* lithium ruthenium fluoride (LiRuF6) (No. 149): PBEsol maximum site-projected spin moment 2.059 Bohr magnetons
* NbV3As4Te4 (No. 5): HSE06 maximum site-projected spin moment 1.983 Bohr magnetons
* xenotime HoPO4(110) surface, 4.9 Å thick: r2SCAN+SOC maximum site-projected spin moment 3.810 Bohr magnetons
* cesium iron gallium fluoride (CsFeGaF6) (No. 149), (11-20) surface plane, 10.8 Å thick: LDA maximum site-projected spin moment 3.625 Bohr magnetons
* silver iron gallium telluride (AgFe2GaTe4) (No. 121): r2SCAN maximum site-projected spin moment 3.342 Bohr magnetons
* calcium iron oxide (Ca4FeO5) (No. 87), (100) surface plane, 7.3 Å thick: HSE06 maximum site-projected spin moment 3.523 Bohr magnetons
* nickel tungsten oxide (NiWO4) (No. 14), (010) surface plane, 7.0 Å thick: vdW-DF-cx maximum site-projected spin moment 1.544 Bohr magnetons
* UOS(100) surface (No. 129), 3.7 Å thick: PBEsol maximum site-projected spin moment 1.574 Bohr magnetons
* cobalt copper fluoride (CoCuF6) (No. 12), Cd-on-Cu substitution (Cd_Cu), 1 of 4 replaced: HISS maximum site-projected spin moment 3.318 Bohr magnetons
* Cu4MnTe3Se (No. 8): HSE06 maximum site-projected spin moment 4.221 Bohr magnetons
* strontium manganese tungsten oxide (Sr2MnWO6) (No. 14): r2SCAN (remark: not the ground state) maximum site-projected spin moment 4.308 Bohr magnetons; vs observed: ordered moment = 4.54 μB (for Mn, 2.4 K, neutron powder diffraction)
* CuFeCl3Br (No. 1): PBEsol maximum site-projected spin moment 3.550 Bohr magnetons